Mg2TiO4 in Imma, at 12 GPa by MACE-MPA-0 (machine-learned potential) -> average volume per atom 10.3 Å3/atom
Heusler MnCo2Si, -1.2% isotropic strain within the (001) plane by TM -> average volume per atom 10.7 Å3/atom; vs experiment: unstrained MnCo2Si (Fm-3m): volume = 11.09 Å³/atom (diffraction)
Ca2ZrO2Se2 in I4/mmm by SevenNet-0 (machine-learned potential) -> average volume per atom 19.5 Å3/atom
Cs2GeClBr3 in Immm, -3% isotropic strain within the (001) plane by hybrid DFT (HSE06) -> average volume per atom 36.6 Å3/atom
CdMgSeTe in R3m by hybrid DFT (HSE06) -> average volume per atom 30.9 Å3/atom
SmFe2C2 in I4/mmm by AM05+U -> average volume per atom 11.5 Å3/atom
ZrNbGa4 in P6/mmm by DFT (r2SCAN) -> average volume per atom 16.7 Å3/atom
Sr2CrTaO6 in I4/m by DFT (r2SCAN) (remark: not the ground state) -> average volume per atom 12.3 Å3/atom
PtS in P42/mmc, +0.75% biaxial strain in the (001) plane by DFT-LDA -> average volume per atom 18.2 Å3/atom; vs experiment: unstrained PtS (P42/mmc): volume = 18.36 Å³/atom (diffraction)
K2TaAlO6 in Fm-3m by PET-OMat-S (machine-learned potential) -> average volume per atom 12.3 Å3/atom
La5Ga3 in P63/mcm by DFT (r2SCAN) -> average volume per atom 31.3 Å3/atom; vs experiment: La5Ga3 (P4/ncc): volume = 30.02 Å³/atom (diffraction)
ordered WSe0.25Te1.75 in Pm, uniaxially strained by +1.6% along [100] by r2SCAN+rVV10 -> average volume per atom 25.5 Å3/atom